Simulation summary

r²SCAN predicts that orthorhombic Y4CoCuS2 (Amm2, no. 38) (ε_biax = -1.5% in the (001) plane) has an atomic volume of 21 Å^3/atom. HISS predicts that cubic Mn3Si (Pm-3n, no. 223) (P = 6 GPa) (remark: doubtful) has an atomic volume of 15 Å^3/atom. Measurements on Mn3Si (Fm-3m) at ambient pressure find a volume of 11.71 Å³/atom (diffraction). r²SCAN predicts that rhombohedral Ca4HgSe5 (R-3m, no. 166) has an E_form of -1.8 eV/atom. r²SCAN predicts that cubic Ta (Fm-3m, no. 225) has a density of states N(E) averaged over approximately E_F ± 0.2 eV of 1.107 states/eV per atom, a ⟨v_F⟩ of 5.850 10⁵ m/s and a relative total energy (Pm-3n phase taken as zero) of 229.0 meV/atom.